DFT results

- CaCu5-type LaNi5 in P6/mmm: LDA magnetic moment 0.0 Bohr magnetons per atom
- BiSeI in P2$_1$/m: LDA (VWN) computed VBM–CBM gap 1.2 eV; vs observed: BiSeI (Pnma): band gap 1.3 eV (experimental value quoted from Springer Materials)
- Co$_2$NiAg$_3$ in P3m1: GGA-PBEsol magnetic moment 0.7 Bohr magnetons per atom
- BaCaSeTe in P2$_1$/m, Pm ordered phase, 50% dissimilar pairs: r²SCAN energy relative to the R3m ordering -1.411 meV/atom
- HfSnS$_2$Se$_2$ in P2/m: LDA (remark: doubtful: it includes the strain energy of another functional's geometry) ΔH$_f$ -0.9 eV/atom
- wolframite-type ScTaO$_4$ in P2/c: GGA-PBEsol lattice parameter along the a axis 4.804 angstrom, unit cell dimension b 5.679 angstrom, unit-cell edge length c 5.104 angstrom, volumetric mass density 6.917 g/cm^3, average nearest-neighbor distance ⟨d$_{NN}$⟩ 1.955 angstrom, angle β between the conventional lattice vectors a and c 91.44 degrees
- LuPt$_7$ in Fm$\bar{3}$m: HSE computed VBM–CBM gap 0.0 eV
- Ba$_4$AsTe$_2$I in I4/mmm, same cell size and shape as Ba$_4$SbTe$_2$I: HSE electron effective mass m* 0.38 m0
- C$_8$H$_{10}$FNO in P$\bar{1}$: GW (G0W0@r2SCAN) computed minimum vertical band gap 5.665 eV
- Ir$_4$HgGa$_3$ in P4/mmm, same cell size and shape as Ir$_4$ZnGa$_3$: HSE computed VBM–CBM gap 0.0 eV
- Hf$_6$PtSn in P$\bar{3}$: SOGGA11 (remark: doubtful: it includes the strain energy of another functional's geometry) ΔH$_f$ -0.4 eV/atom
- AuIn$_4$P$_2$ in C2/m: HSE (remark: doubtful: it relaxed to a cell whose proportions differ from the given one's by over 8%) near-Fermi-level density of states (DOS, window half-width ≈ 0.2 eV) 0.203 states/eV per atom